Computed values

LDA (VWN) gives B2 PdCu in Pm-3m, #221 (remark: doubtful) a density of states within about 0.2 eV of the Fermi energy of 0.697 states/eV per atom.
MACE-MPA-0 (machine-learned potential) gives Ba2Te3 in I41md, #109 a Voigt–Reuss–Hill shear modulus of 12.17 GPa, an isotropic Young's modulus in the Voigt–Reuss–Hill (VRH) scheme of 31.81 GPa, an elastic modulus C11 of 58.75 GPa, an elastic modulus C12 of 4.45 GPa, an elastic modulus C13 of 17.44 GPa and an elastic modulus C33 of 51.73 GPa.
MEAM (force field) predicts that NiCu2 in I4/mmm, #139 ((001) biaxial strain, ε = +0.8%) has a total energy per atom referenced to zero strain of 0.735 meV per atom and a mean in-plane normal stress in the tension-positive convention of 1.239 GPa.
PBE gives RuAu4 in R-3m, #166 ((0001) biaxial strain, ε = +1.5%) a density of states within about 0.2 eV of the Fermi energy of 0.658 states/eV per atom, a spin polarisation near the Fermi level of -2.35 %, a largest on-site spin moment of 0.987 Bohr magnetons and a mean in-plane normal stress in the tension-positive convention of 2.854 GPa.
PBE predicts that β-GaAlO3 in C2/m (+2.4% biaxial strain in the (010) plane) has a total energy per atom referenced to zero strain of 12.75 meV per atom and a mean in-plane normal stress in the tension-positive convention of 7.919 GPa.
PBEsol+D3(BJ) predicts that CdIn2Se2Te2 in C2 (-1.5% uniaxial strain along [100]) has a computed E_gap of 0.55 eV.
PBE gives TiVO3 in R3c (-1.6% biaxial strain in the (11-20) plane) an a of 4.976 Å, a lattice parameter c of 14.18 Å, a density of 4.762 g/cm^3, a mean distance to the closest neighbouring atom of 1.981 Å, a shortest O nearest-neighbour distance of 1.975 Å and a largest O–ligand distance in the first coordination shell of 2.099 Å.
PBEsol gives tin dioxide (SnO2) in P63/mmc, #194 (remark: doubtful) a hole effective mass mh* harmonically averaged over directions of 3.432 mₑ.
As measured, unstrained HgTe (F-43m) has a band gap of 0 eV (a semimetal, at an unstated temperature). GW (G0W0@PBE) predicts that HgTe in P3221 (-0.5% biaxial strain in the (0001) plane) has a computed lowest direct bandgap of 1.231 eV.
Experiment gives Co (cubic close-packed (fcc), nanocrystalline, Fm-3m) an ordered moment of 1.8 μB (film, 21.6 nm, for Co, 300 K, SQUID magnetometry). PBE predicts that face-centered cubic cobalt (uniaxial strain ε = +1% along [111]) has a density of states within about 0.2 eV of the Fermi energy of 1.178 states/eV per atom, a Fermi-surface average of vF of 3.720 10⁵ m/s, a spin polarisation near the Fermi level of -73.88 %, a largest on-site spin moment of 1.741 Bohr magnetons, a total energy per atom referenced to zero strain of 1.266 meV per atom and a uniaxial stress (+ tensile, − compressive) of 3.613 GPa.
PBE gives a sheet of P2Se3 (+2% uniaxial strain in its plane, at right angles to a shortest lattice vector, other dimensions held) a computed lowest direct bandgap of 1.996 eV.
PBEsol predicts that LiTi8O13 in R-3, #148 (under 8 GPa pressure) has a V/N of 10.3 Å³ per atom.
LDA predicts that Pb2NbTiO6 in P4mm, #99 (remark: doubtful) has an E_f of -2.60 eV atom⁻¹.
vdW-DF-C09 gives Zr6FeTe2 in P-62m, #189 ((0001) biaxial strain, ε = +1.5%) a density of states within about 0.2 eV of the Fermi energy of 0.758 states/eV per atom.
PBE gives Au3AgSn4 in P2/m, #10 an E_f of -0.14 eV atom⁻¹.
PET-MAD-S 1.6 (machine-learned potential) gives an ultrathin sheet of MoSeTe a mean in-plane stiffness (2D Young's modulus) of 91.10 N/m.
LDA predicts that Y5GaN6 in P-6m2, #187 (remark: doubtful) has a conduction-band effective mass of 0.37 mₑ.
MS2 predicts that Ga3AlP4 in Cm, #8 ((001)-plane biaxial strain: +3%, cell clamped out of plane) has a hole effective mass mh* harmonically averaged over directions of 0.278 mₑ.
AM05 predicts that CoAl3 in Pm-3m, #221 (uniaxial strain ε = +3% along [111]) has a V/N of 13.5 Å³ per atom.
In experiments on Al (Fm-3m), the shear modulus is 27.2 GPa (A1 (fcc), polycrystal), the Young's modulus is 68.9 GPa (fcc, 298 K), the C11 is 108.2 GPa (single crystal, 293 K, isothermal), the C12 is 60.41 GPa (single crystal, 298 K) and the C44 is 28.34 GPa (single crystal, 300 K). EAM (force field) gives fcc aluminum a Voigt–Reuss–Hill shear modulus of 25.65 GPa, an isotropic Young's modulus in the Voigt–Reuss–Hill (VRH) scheme of 69.06 GPa, an elastic modulus C11 of 104.6 GPa, an elastic modulus C12 of 59.97 GPa and an elastic modulus C44 of 28.16 GPa.
PBE gives ScRuGa2 in Fm-3m, #225 a computed E_gap of 0.00 eV.
PET-OMat-S (machine-learned potential) gives Co7NiSi8 in R3, #146 ((0001) biaxial strain, ε = -0.75%) a V/N of 10.8 Å³ per atom.
PBEsol gives MoW4Ge3Si7 in Cm, #8 an avg. NN distance at the Mo site (10 neighbors) of 2.636 Å.
PET-OMat-S (machine-learned potential) gives Ti5TaAl2C4 in P3m1, #156 ((0001) biaxial strain, ε = +2.4%) a total energy per atom referenced to zero strain of 16.30 meV per atom and a mean in-plane normal stress in the tension-positive convention of 8.203 GPa.
BLYP predicts that NiAs-type AlAs in P63/mmc has a density of states within about 0.2 eV of the Fermi energy of 0.238 states/eV per atom and a Fermi-surface average of vF of 5.897 10⁵ m/s.
PW91 predicts that ScAlN2 in R-3m, #166 has an E_f of -1.53 eV atom⁻¹.
Experiment gives BaMnO3 (P63/mmc) a highest zone-centre phonon of 653 cm⁻¹ (295 K, far-infrared ellipsometry). PBE predicts that 2H-barium manganite in P63/mmc, #194 (remark: without LO-TO splitting) has a top zone-centre optical mode of 641 cm^-1.
PBE predicts that VWS3Te in P3m1 (on the lattice of TaWS3Te) has a density of states within about 0.2 eV of the Fermi energy of 0.363 states/eV per atom, a spin polarisation near the Fermi level of -59.51 % and a largest on-site spin moment of 0.980 Bohr magnetons.
PBEsol predicts that rubidium iodide (RbI) in P63/mmc, #194 (P = 1 GPa, initial space group P63/mmc) has an elastic modulus C33 of 26.47 GPa and an elastic modulus C44 of 11.89 GPa.
Experiment gives Si3N4 (c (cubic), Fd-3m) at ambient pressure a band gap of 4.8 eV. optB88-vdW gives spinel silicon nitride (under 1.5 GPa pressure) a computed E_gap of 3.46 eV.
PBE predicts that Co3Ir in Pmm2, #25 ((001) biaxial strain, ε = +2%) has a largest Co–ligand distance in the first coordination shell of 2.662 Å and a (001) out-of-plane strain of -1.424 %.
In experiments on MnHg (Pm-3m), the ordered moment is 3.9 μB (for Mn, neutron diffraction). PBE predicts that CsCl-type MnHg in Pm-3m, #221 has a density of states within about 0.4 eV of the Fermi energy of 0.608 states/eV per atom and a largest on-site spin moment of 3.816 Bohr magnetons.